Bi2Te2S [R-3m] was studied in rev-vdW-DF2 (remark: doubtful: the gap is so narrow that the bands may be crossed or inverted), where its computed bandgap equals 0.10 eV. As measured, it has a band gap of 0.22 eV (polycrystal, from the Seebeck coefficient against temperature).

Within WC, MoAlN2 [P3m1] is found to have a N(E) within ~0.2 eV of E_F of 0.764 states/eV per atom and an avg. Fermi velocity v_F of 2.285 10⁵ m/s.

Within GGA-PBEsol, Sc2InAlO6 [R3] (54% unlike-species pairs, R3 ordering) (remark: doubtful: it includes the strain energy of another functional's geometry) is found to have a total energy with respect to the R3 configuration with 46% unlike-atom pairs of 10.39 meV per atom.

Within GFN1-xTB (tight binding), ZrTi4N5 [I4/m] is found to have a Hill-averaged shear modulus G_H of 111.7 GPa, an aggregate Young's modulus Y (VRH) of 288.4 GPa, a C11 of 387.1 GPa, a C12 of 153.7 GPa, a C13 of 148.8 GPa and a C33 of 394.0 GPa.

CdSnAs2 [R-3m] was studied in GGA-PBE, where its N(E) within ~0.2 eV of E_F equals 0.579 states/eV per atom, its avg. Fermi velocity v_F equals 7.419 10⁵ m/s and its relative energy E_rel (reference: I-42d structure) equals 144.2 meV per atom.

BaTaSbO6 [F-43m] (at the lattice parameters of SrTaSbO6) was studied in GGA-PBEsol, where its low-frequency dielectric constant equals 18.6.

Within PBE0@PBE, SnS2 [I-42d] is found to have a computed bandgap of 3.26 eV. In the lab, SnS2 (2H) shows a band gap of 2.18 eV.

Ni6GaBi [Pmm2] (+1.5% biaxial strain in the (010) plane) was studied in GGA-PBE (remark: doubtful), where its N(E) within ~0.2 eV of E_F equals 0.829 states/eV per atom.

Within r²SCAN, PtPdSi2 [Pmn21] is found to have a cell volume per atom of 14.9 Å³ per atom.

Zn2SeTe [R3m] (+0.5% (0001) biaxial strain) was studied in Stillinger-Weber (force field), where its lowest optical phonon frequency at Γ (imaginary shown as negative) equals 76.13 cm-1.

Hf3ZrO8 [P-4m2] was studied in GLLB-SC (remark: doubtful: the result may have an error that comes from the set-up or the analysis), where its electron band mass equals 1.24 m_e.

Within PBE+U, Mg2Ni2Ta2O9 [P-3c1] is found to have a total magnetic moment per atom of 0.00 Bohr magnetons per atom.

Within r2SCANh, Ba2TiSnO6 [Fm-3m] (-1.2% (001) biaxial strain) is found to have a computed bandgap of 4.42 eV.

Within rigid-ion Morse (force field), Ti2SnO6 [C2] (-1% biaxial strain in the (001) plane) is found to have a cell volume per atom of 20.4 Å³ per atom.

SrCaZr2O6 [P4/mmm] was studied in HSE06@PBE, where its computed lowest direct band-gap energy E_dir equals 5.240 eV.

Within GGA-PBEsol, ScNi2Si2 [I4/mmm] (on the lattice of LaNi2Si2) is found to have a ρ_0 × λ (∥ c) of 8.826 10⁻¹⁶ Ω m².

PbClBr [P4/nmm] was studied in GGA-PBE (remark: without LO-TO splitting), where its highest optical phonon frequency at Γ equals 162 cm-1.

Hf2SnGeO8 [Immm] (-0.8% (001) biaxial strain) was studied in r2SCAN+rVV10, where its electron band mass equals 0.38 m_e.

TiCoCu2 [P4mm] (at 4.5 GPa) was studied in GGA-PBEsol, where its cell volume per atom equals 11.8 Å³ per atom.

Within r²SCAN, InGaZnO4 [R3m] (remark: doubtful) is found to have a hole effective mass (harmonic mean over directions) of 1.205 m_e.

L12 ScAl3 was studied in DFT-LDA, where its N(E) within ~0.2 eV of E_F equals 0.303 states/eV per atom.

TiTa2NbN4 [R3m] was studied in PET-MAD-S 1.6 (machine-learned potential), where its Hill-averaged shear modulus G_H equals 103.0 GPa, its aggregate Young's modulus Y (VRH) equals 270.3 GPa, its C11 equals 349.0 GPa, its C12 equals 150.2 GPa, its C13 equals 199.9 GPa and its C33 equals 365.8 GPa.

Cs2CdPbI6 [Fm-3m] was studied in PET-MAD-S 1.6 (machine-learned potential), where its Hill-averaged shear modulus G_H equals 7.59 GPa, its aggregate Young's modulus Y (VRH) equals 19.97 GPa, its C11 equals 32.71 GPa, its C12 equals 10.71 GPa, its C44 equals 5.90 GPa and its VRH Poisson's ratio equals 0.316.

Within SCAN, rock-salt SrTe (-1.5% (001) biaxial strain) (remark: doubtful) is found to have an electron band mass of 0.35 m_e.

Within GGA-PBE, MgNiH2 [P4/mmm] (+2% (001) biaxial strain) (remark: doubtful) is found to have a total energy per atom referenced to zero strain of 4.845 meV per atom.

Within PET-OMat-S (machine-learned potential), InBSbAs [P3m1] is found to have a lowest optical phonon frequency at Γ (imaginary shown as negative) of 42.39 cm-1.

Within PET-OMat-S (machine-learned potential), ZnAl2SnN4 [Pm] is found to have a cell volume per atom of 12.2 Å³ per atom.

InAlP2 [R3m] (-2% biaxial strain in the (0001) plane) was studied in r²SCAN, where its hole effective mass (harmonic mean over directions) equals 0.341 m_e.

3R-MoSe2 (-2% (0001) biaxial strain) was studied in GFN1-xTB (tight binding) (remark: doubtful: it relaxed to a cell whose proportions differ from the given one's by over 8%), where its lowest optical phonon frequency at Γ (imaginary shown as negative) equals 135.1 cm-1.

Within SCAN, Ti2SiGe [Pmma] (+2% biaxial strain in the (010) plane, other dimensions held) is found to have a N(E) within ~0.2 eV of E_F of 0.426 states/eV per atom, a total energy per atom referenced to zero strain of 11.27 meV per atom and a direction-averaged in-plane stress σ_ip (positive for tension) of 5.065 GPa.

Zr3CrCo8 [R3m] was studied in GGA-PBE, where its highest spin moment of any atom equals 2.960 μ_B.

Within GGA-PBEsol, Cu6Ir3Pt [P-6m2] (-2.4% biaxial strain in the (0001) plane) is found to have a perpendicular strain ε_⊥ along the (0001) normal of 2.038 %.